At the PET-OMat-S (machine-learned potential) level, wurtzite ZnS (+1.5% biaxial strain parallel to (0001)) (remark: without LO-TO splitting) shows a highest Γ-point phonon frequency of 320 1/cm. When unstrained ZnS (F-43m) is measured, the highest zone-centre phonon is 277 cm⁻¹ (Raman scattering at room temperature). At the LDA level, D022 TiAl3 (I4/mmm) (remark: without LO-TO splitting) shows a highest Γ-point phonon frequency of 354 1/cm. At the SevenNet-0 (machine-learned potential) level, Hg2ZnS3 (P3m1) (remark: without LO-TO splitting) shows a highest Γ-point phonon frequency of 289 1/cm. According to PBEsol, hcp Re (P6_3/mmc) (-1.5% biaxial strain parallel to (10-10)) (remark: without LO-TO splitting) has a highest Γ-point phonon frequency of 125 1/cm. According to r2SCAN, tetragonal TaRhCo2 (P4/mmm) (remark: without LO-TO splitting) has a highest Γ-point phonon frequency of 265 1/cm. At the MACE-MPA-0 (machine-learned potential) level, tetragonal Ti2IrAl (P4/mmm) (remark: doubtful: it relaxed to a cell whose proportions differ from the given one's by over 8%; without LO-TO splitting) shows a highest Γ-point phonon frequency of 289 1/cm. At the EAM (force field) level, TaTiMo2 (P2/m) (remark: without LO-TO splitting) shows a highest Γ-point phonon frequency of 275 1/cm. At the PBEsol level, B2 MgAg (Pm-3m) (remark: without LO-TO splitting) shows a highest Γ-point phonon frequency of 208 1/cm. According to PET-MAD-S 1.6 (machine-learned potential), NaCl-type ScS ((111)-plane biaxial strain: +3%, cell clamped out of plane) (remark: without LO-TO splitting) has a highest Γ-point phonon frequency of 289 1/cm. According to PBEsol, rhombohedral ScGaN2 (R-3m) (remark: without LO-TO splitting) has a highest Γ-point phonon frequency of 638 1/cm. According to PET-OMAD-S (machine-learned potential), fluorite CdF2 (Fm-3m) (at 2.5 GPa) (remark: without LO-TO splitting) has a highest Γ-point phonon frequency of 313 1/cm. Experimentally, CdF2 (Fm-3m) at ambient pressure has a highest zone-centre phonon of 315 cm⁻¹ (300 K, Raman scattering). At the PBEsol level, B2 RhAl (Pm-3m) (fixed RhGa cell) (remark: without LO-TO splitting) shows a highest Γ-point phonon frequency of 275 1/cm. According to LDA, rock salt ZrC (Fm-3m) (remark: without LO-TO splitting) has a highest Γ-point phonon frequency of 449 1/cm. In the lab, it shows a zone-centre TO phonon of 13 THz, or 434 cm⁻¹ (zone-centre optical mode, TO and LO not distinguished). At the PET-OMat-S (machine-learned potential) level, hexagonal MgZnO2 (P-6m2) ([1-100] axis strained uniaxially by +1%) (remark: without LO-TO splitting) shows a highest Γ-point phonon frequency of 482 1/cm. According to PBEsol, InP ([111] axis strained uniaxially by +1%) (remark: without LO-TO splitting) has a highest Γ-point phonon frequency of 295 1/cm. Experimentally, unstrained InP (zinc blende (B3), F-43m) has a highest zone-centre phonon of 306.9 cm⁻¹ (confocal micro-Raman). At the CHGNet 0.3.0 (machine-learned potential) level, δ-TiH2 (Fm-3m) (remark: without LO-TO splitting) shows a highest Γ-point phonon frequency of 749 1/cm.